- RbSr2AsI2 in P-6m2: PBEsol volume 38.2 Å³/atom
- TaMoCSn in Pmm2, constrained to the GeMoCSn lattice: PBEsol density of states within about 0.2 eV of the Fermi level 0.890 states/eV per atom, mean Fermi velocity 2.935 10⁵ m/s
- Sr2CrReO6 in Fm-3m, -1% biaxial strain in the (001) plane: PBE (remark: doubtful) density 7.027 g/cm³, mean distance to the nearest neighbour 2.112 Å, shortest distance from Sr to its first shell of neighbours 2.755 Å, longest distance from Sr to its first shell of neighbours 2.780 Å, strain normal to the (001) plane 0.781 %
- Sc2O2Se in I4/mmm: CHGNet 0.3.0 (machine-learned potential) volume 14.8 Å³/atom
- 2H-tungsten diselenide, ε_[0001] = -1.2%, uniaxial: MACE-MPA-0+D3(BJ) (machine-learned potential) (remark: without LO-TO splitting) highest zone-center phonon 297 cm-1 [experimental value: unstrained WSe2 (P63/mmc): highest zone-centre phonon = 310 cm⁻¹ (resonant Raman scattering)]
- Pb3HfTi2O9 in Cmmm, under an applied pressure of 8 GPa: r²SCAN volume 12.3 Å³/atom
- CoCu2Al in Cmmm: LDA magnetic moment 0.30 μB/atom
- KMn2F6 in Imma: PBE+U volume 16.8 Å³/atom
- gamma-indium monoselenide, under an applied pressure of 1.5 GPa: PBE+D3(BJ) lattice constant a 3.991 Å, lattice constant c 24.32 Å, density 5.756 g/cm³, mean distance to the nearest neighbour 2.644 Å, shortest distance from In to its first shell of neighbours 2.643 Å, longest distance from In to its first shell of neighbours 2.767 Å [experimental value: InSe (gamma polytype, rhombohedral, R3m) at ambient pressure: a = 4.002, c = 24.961 Å (X-ray diffraction); InSe (rhombohedral, R3m) at ambient pressure: density = 5.59 g/cm³]
- Cr6ZnGeC2 in P4/mmm: LAK (remark: doubtful: it includes the strain energy of another functional's geometry) formation energy 0.53 eV/atom
- Ag2PtF6 in P-3m1: PBE volume 14.0 Å³/atom
- Co2PdNi2 in R-3m, under an applied pressure of 5 GPa: PBE magnetic moment 1.00 μB/atom
- S in C2/m: PBEsol volume 16.9 Å³/atom [experimental value: S (Fddd): volume = 25.76 Å³/atom (298 K, diffraction)]
- GaAl2P2As in Cm: GFN1-xTB (tight binding) volume 21.8 Å³/atom
- TaNb2P3 in I4/mmm: r²SCAN density 7.852 g/cm³, mean distance to the nearest neighbour 2.494 Å, lattice constant a 3.575 Å, lattice constant c 15.22 Å, mean distance from the P site to its 6 nearest neighbours 2.532 Å
- InGa5As6 in P3m1, ε_[0001] = -2%, uniaxial: r²SCAN (remark: without LO-TO splitting) highest zone-center phonon 286 cm-1